With PBE+D3(BJ), we obtain for MoTaSe4 [Cm, No. 8] a DOS near EF (about ±0.2 eV) of 0.530 states/eV per atom.
Calculations on α′-Ag3In [Pm-3m] with PBEsol yield a unit cell dimension a of 4.138 angstrom. In the lab, it shows a = 4.144 Å (diffraction).
With r2SCAN, we obtain for Ni2Pd3PtSi3(010) surface [Amm2, No. 38] (thickness t = 15.8 Å) a DOS near EF (about ±0.2 eV) of 0.262 states/eV per atom.
Calculations on a (0001)-oriented surface of quartz (SiO2) [P3_221, No. 154] (thickness t = 7.3 Å) with r2SCAN yield an ionization potential (IP) of 8.85 eV. Experimentally, SiO2 (amorphous) has an ionisation energy of 9.4 eV.
With MACE-MPA-0 (machine-learned potential), we obtain for RbCsH2(11-20) surface [R-3m, No. 166] (thickness t = 10.7 Å) an E_surf of 0.28 J m-2.
With PBEsol, we obtain for V substituting for Ti in TiNiSi2 [Pmmm] (1 in 8) a unit cell dimension a of 3.476 angstrom, a b of 3.754 angstrom, a lattice parameter c of 3.781 angstrom, an average nearest-neighbor distance at the 12-coordinate dopant site of 2.568 angstrom and a volume change per atom of -0.770 %.
Calculations on a two-dimensional (2D) nanosheet of Sn5MgO6 [Pmm2, No. 25] (1L) with PBE+D3(BJ) (remark: doubtful) yield a directionally averaged hole effective mass (harmonic mean) of 4.581 m_0.
Calculations on C at the N position (next to 3 Al and 1 Ga) in AlGa2N3 [P3m1, No. 156] (1/12 substitution) with MACE-MPA-0 (machine-learned potential) yield a substitution energy E_sub of 3.17 eV.
With LDA, we obtain for FeMn(110) surface [Pm-3m, No. 221] (thickness t = 5.9 Å) a workfunction of 5.01 eV.
With SevenNet-0 (machine-learned potential), we obtain for Cu3Mg2CdP4 [P-42m] a polycrystalline shear modulus in the Voigt-Reuss-Hill approximation of 25.74 GPa, a VRH Young's modulus of 69.83 GPa, a maximum zone-centre vibrational frequency of the computational cell of 351.2 cm^-1 and an energy relative to the composition-weighted average of Cu3Cd3P4 and Cu3Mg3P4 in their P-43m forms of 2.880 meV/atom.
With r2SCAN0, we obtain for a neutral O vacancy (6-fold site) in CsNaH2O2 [Pm] (48-atom cell) a calculated width of the largest electronic gap close to EF of 4.022 eV and a calculated energy gap between occupied and unoccupied states of 4.022 eV.
With PBE, we obtain for the (001) surface of rock-salt InP [Fm-3m] (8.3 Å film) a mean distance to the closest neighbouring atom of 2.729 angstrom, an extent of the slab's atomic coordinates along the surface normal of 5.586 angstrom and a shortest interatomic contact of 2.689 angstrom.
Calculations on defect chalcopyrite Ga2ZnS4 with LDA yield a calculated width of the largest electronic gap close to EF of 2.387 eV and a calculated energy gap between occupied and unoccupied states of 2.387 eV.
Calculations on a neutral Cu interstitial in In3Al2P5 [Imm2] (30-atom cell) with PBEsol yield a maximum host-atom displacement of 0.112 angstrom.
Calculations on CuAg2Co(010) surface [C2/m, No. 12] (thickness t = 5.4 Å) with SevenNet-0 (machine-learned potential) yield an E_surf of 1.15 J m-2.
Calculations on chalcopyrite GaAgTe2 with SevenNet-l3i5+D3(BJ) (machine-learned potential) yield a volume of 30.2 A^3/atom. Measurements on it find a volume of 29.51 Å³/atom (diffraction).
Calculations on As at the Te position (next to 2 Cd and 2 Zn) in ZnCd2Te3 [Imm2, No. 44] (doped with 16.7% arsenic) with MS2 yield a calculated width of the largest electronic gap close to EF of 1.016 eV and a calculated energy gap between occupied and unoccupied states of 0.000 eV.
Calculations on a neutral Bi vacancy (site 2 of 4) in Bi4P2Te5Se [P3m1] (36-atom cell, from the pure elements) with PW91 yield an E_form of 1.48 eV.
With HSE06, we obtain for CuPt-ordered AlGaAs2(11-20) surface (thickness t = 8.1 Å) an ionization potential (IP) of 5.59 eV.
With LDA, we obtain for Hf2CN [P4/mmm] a bulk modulus B0 of 289 GPa.
With PBE, we obtain for CaSb2(100) surface [Cmcm, No. 63] (thickness t = 9.1 Å) a workfunction of 3.63 eV.
Calculations on a neutral missing N atom (site 3 of 8) in Al7GaN8 [Pm, No. 6] (32-atom supercell, elemental reference states) with PET-OMat-S (machine-learned potential) yield an E_form of 4.62 eV.
Calculations on B at the Ge position (next to 6 Te) in SnGe2SeTe2 [P3m1, No. 156] (doped with 12.5% boron) with LAK yield a total magnetic moment per cell of 1 μB and a highest spin moment of any atom of 0.291 μB.
Calculations on NiPdCoFe3(010) surface [Amm2, No. 38] (thickness t = 3.7 Å) with r2SCAN+rVV10 yield a DOS near EF (about ±0.2 eV) of 0.742 states/eV per atom, a spin polarization around the Fermi energy of -59.10 % and a highest spin moment of any atom of 3.202 μB.